DFT results

r2SCAN+U run on BaFe12O19 (space group P63/mmc) finished: volume = 11.0 Å³/atom; vs lab value: volume = 10.55 Å³/atom (diffraction)
BLYP run on WOCl4 (space group I4, no. 79) finished: volume = 73.3 Å³/atom; vs lab value: volume = 23.94 Å³/atom (diffraction)
rev-vdW-DF2 run on MoSi2-type Hf2Cu (space group I4/mmm) finished: volume = 18.4 Å³/atom; vs lab value: volume = 18.64 Å³/atom (diffraction)
revTPSS run on La2S3 (space group Pnma, no. 62) finished: volume = 24.9 Å³/atom; vs lab value: volume = 25.78 Å³/atom (diffraction)
DFT (r2SCAN) run on GaYBa2Te5 (space group Cmc21, no. 36) finished: volume = 36.5 Å³/atom; vs lab value: volume = 34.73 Å³/atom (153 K, diffraction)
revPBE run on TiOCl (space group Pmmn, no. 59) (remark: it relaxed far from the starting structure) finished: volume = 22.1 Å³/atom; vs lab value: volume = 17.14 Å³/atom (diffraction)
DFT (r2SCAN) run on NaAsS2 (space group P21/c, no. 14) finished: volume = 23.6 Å³/atom; vs lab value: volume = 23.00 Å³/atom (diffraction)
vdW-DF2 run on cubic Laves phase Co2Ta finished: volume = 13.5 Å³/atom; vs lab value: volume = 12.59 Å³/atom (diffraction)
r2SCAN+D4 run on B2 ScPt (space group Pm-3m) finished: volume = 17.6 Å³/atom; vs lab value: volume = 17.45 Å³/atom (diffraction)
r2SCAN0 run on HgCr2Se4 (space group Fd-3m) finished: volume = 22.5 Å³/atom
revPBE run on TiNiSb (space group F-43m) finished: volume = 17.9 Å³/atom; vs lab value: volume = 16.92 Å³/atom (diffraction)
DFT (PBE) run on SnZnSb2 (space group I-42d, no. 122) finished: volume = 32.7 Å³/atom